First-principles data

crystal & symmetry & observed & theory & remark & volume per atom [Å3/atom] \\
\hline
orthorhombic MnP & Pnma & volume 12.34 Å³/atom (diffraction) & PBE & - & 12 \\
Mg4ZnO5 & I4/m, #87 & - & rigid-ion Morse (force field) & - & 9 \\
KPbP & Imma, #74 & - & r2SCAN & - & 28 \\
Al4PAs3 & Pm, #6 & - & GFN1-xTB (tight binding) & - & 22 \\
YScO3 & P21/m & - & WC & - & 12 \\
hexagonal close-packed Ru & - & volume 13.57 Å³/atom (diffraction) & PBE & - & 14 \\
ZrSnS4 & Imma, #74 & - & LDA & - & 22 \\
ScHfCo2In & Cmmm, #65 & - & LDA & - & 16 \\
AlBN2 & Cm, #8 & - & PBEsol & - & 9 \\
SnPtS4 & P2/m, #10 & - & vdW-DF-cx & - & 20 \\
claudetite (As2O3) & P21/c & volume 15.41 Å³/atom (diffraction) & PBE+D3(BJ) & - & 16 \\
ZnSiN2 & P3m1 & - & r²SCAN+D3(BJ)-ATM & - & 10 \\
β-Ge3N4 & P63/m, #176 & - & PET-OMat-S (machine-learned potential) & - & 13 \\
CaCuP & P63/mmc, #194 & - & PET-MAD-S 1.6 (machine-learned potential) & - & 18 \\
Zn3S2Se & R3m, #160 & - & CHGNet 0.3.0 (machine-learned potential) & - & 21 \\
MgSn2Br6 & P-31m, #162 & - & LDA & - & 29 \\
SnSi3O8 & C2/m, #12 & - & MACE-MPA-0 (machine-learned potential) & - & 9 \\
Ag2Ti2SiGe & Pmn21, #31 & - & PET-OMat-S (machine-learned potential) & - & 16 \\
sylvite (KCl) & - & volume 31.15 Å³/atom (diffraction) & LDA & - & 28 \\
zinc-blende BeS & - & - & PBE & - & 14 \\
TaVNb2O10 & P1, #1 & - & PBEsol+U & - & 13 \\
RuCuAl2 & Cmme, #67 & - & PBE & - & 14 \\
GaAlSb2 & P-4m2, #115 & - & optB88-vdW & - & 30 \\
wurtzite BP & P63mc, #186 & BP (F-43m): volume 11.77 Å³/atom (diffraction) & PBEsol & - & 12 \\
MoCrSi2 & P21 & - & PBEsol & - & 13 \\
Cu5NiAl2 & Pn-3m, #224 & - & PET-OMat-S (machine-learned potential) & - & 12 \\
Mo3CrN4 & P-3m1, #164 & - & PBE & doubtful & 10 \\
B4 MgS & - & MgS (Fm-3m): volume 17.61 Å³/atom (diffraction) & PBEsol & - & 23 \\
Cd3F2Cl4 & I4/mmm & - & PET-MAD-S 1.6 (machine-learned potential) & - & 27 \\
Ag2MgGeS4 & Ama2, #40 & - & PET-MAD-S 1.6+D3(BJ) (machine-learned potential) & - & 22 \\
Ba2SrTi3O9 & P-3m1, #164 & - & LDA & - & 12 \\
rock-salt CaSe & Fm-3m, #225 & - & PBE+D3 & - & 26 \\